Computed values

According to LDA, LiC2S2 [C2/m, monoclinic] has a volume of 16.8 A^3/atom. At the HISS+SOC level, C4Br4S3 [P-1, triclinic] shows a computed energy band gap of 2.93 eV. Experiment gives unstrained Ti5Te4 (I4/m) a volume of 21.65 Å³/atom (diffraction). At the r²SCAN level, the titanium telluride Ti5Te4 [I4/m, tetragonal] (+0.8% (100) biaxial strain) shows a volume of 21.9 A^3/atom. At the HSE level, MnGeF4 [C2/c] shows an effective mass of electrons of 1.26 m_e. According to LDA, the niobium tungsten selenide NbWSe5 [P21/m, monoclinic] (remark: doubtful: it includes the strain energy of another functional's geometry) has an E_f of -0.58 eV atom⁻¹. According to GGA-PBEsol, intermetallic TaCo4Cu [F-43m, cubic] has a volume of 11.5 A^3/atom. According to HSE, intermetallic Ru5Ni [Cmmm, orthorhombic] has a DOS within ~0.2 eV of E_F of 0.715 states/eV per atom. According to r2SCAN0, AlSBr [P3m1] has a computed energy band gap of 4.68 eV. According to LDA, Sn3GeSi8 [Cm] (remark: doubtful: it includes the strain energy of another functional's geometry) has an E_f of 0.21 eV atom⁻¹. According to PBE0, SnSi3Te8 [C2] has a computed energy band gap of 2.22 eV. At the r²SCAN level, intermetallic ZrSc2Pt3In3 [Amm2, orthorhombic] shows a computed energy band gap of 0.00 eV. At the GGA-PBEsol level, intermetallic MgMnCoPt [P-42m, tetragonal] shows a net magnetic moment μ of 1.04 μ_B/atom. According to SevenNet-l3i5 (machine-learned potential), intermetallic Ni4Rh [I4/m, tetragonal] has a bulk modulus B of 236 GPa. According to MACE-MPA-0 (machine-learned potential), the hafnium vanadium carbide Hf2V2C3 [C2/m, monoclinic] has an E_f of -0.80 eV atom⁻¹. In experiments on K2Ti4O9 (C2/m), the band gap is 3.54 eV (optical absorption edge). According to r2SCAN+D3(BJ), the potassium titanium oxide K2Ti4O9 [C2/m, monoclinic] has a computed direct gap E_g,dir of 3.660 eV. At the r2SCAN+D3(BJ) level, the gallium aluminum telluride GaAlTe3 [Cmc21, orthorhombic] shows a reciprocal of the direction-averaged inverse hole effective mass of 0.544 m_e and a median optical transition energy of 4.186 eV. At the rVV10 level, TiZr2S2Se4 [P3m1, trigonal] shows a DOS within ~0.2 eV of E_F of 0.169 states/eV per atom. According to LDA, the tungsten chromium oxide W3CrO12 [I4mm, tetragonal] (in the unit cell of W3MoO12) has a computed energy band gap of 0.00 eV. According to PET-OMat-S (machine-learned potential), Sc3In3Sb2Se4 [P-1] (remark: without LO-TO splitting) has a highest phonon wavenumber at q = 0 (without LO–TO splitting) of 231 cm⁻¹. At the GGA-PBEsol level, the rubidium manganese fluoride Rb2MnF5 [P4/mmm, tetragonal] shows an E_f of -2.69 eV atom⁻¹. According to GGA-PBEsol, Ge6SSe3Te2 [P3m1] (+3% biaxial strain in the (0001) plane, other dimensions held) has a computed direct gap E_g,dir of 0.441 eV. According to BEEF-vdW, RhRb5SeO2 [P4/mmm, tetragonal] (remark: doubtful) has an effective mass of electrons of 4.85 m_e. According to GGA-PBEsol, intermetallic CaMgGa2Al [I-4m2, tetragonal] has a volume of 20.6 A^3/atom. According to PET-OMAD-S (machine-learned potential), V2GaB [P63/mmc] has an E_f of -0.37 eV atom⁻¹. At the GGA-PBEsol level, intermetallic RuCoNi2 [Imm2, orthorhombic] (uniaxial strain ε = -0.75% along [001]) shows a DOS within ~0.2 eV of E_F of 1.523 states/eV per atom, an average Fermi velocity of 2.174 10⁵ m/s, a degree of spin polarisation around E_F of -10.01 %, a largest single-site spin moment (m_max) of 1.500 μB, an energy difference ΔE with respect to the unstrained lattice of 0.746 meV per atom and a uniaxial stress (+ tensile, − compressive) of -2.280 GPa. According to PET-OMat-S (machine-learned potential), intermetallic NiSn4 [P3121, trigonal] has an E_f of -0.08 eV atom⁻¹. According to SCAN, Pb2BiTaO6 [C2/m] has a reciprocal of the direction-averaged inverse hole effective mass of 0.470 m_e. According to HSE06+D3, Hf2TiS4Se2 [Cm] has a computed energy band gap of 0.99 eV. According to r²SCAN, the chromium selenide Cr5Se4 [I4/m, tetragonal] (remark: doubtful: a missing or small moment may come from starting with too little spin, or none) has a volume of 16.1 A^3/atom. At the HSE06+D3(BJ) level, C12H12CrO6 [R3, rhombohedral] (P = 0.5 GPa) shows a computed energy band gap of 4.43 eV. At the GGA-PBEsol level, the barium strontium niobium oxide BaSrNb4O12 [P2/m, monoclinic] (+1.2% (100) biaxial strain) shows an energy difference ΔE with respect to the unstrained lattice of 2.017 meV per atom and an average in-plane stress (tensile positive) of 2.055 GPa. At the r²SCAN level, the gallium aluminum arsenide Ga4Al3As7 [R3, rhombohedral] (P = 4 GPa) shows an effective mass of electrons of 0.34 m_e.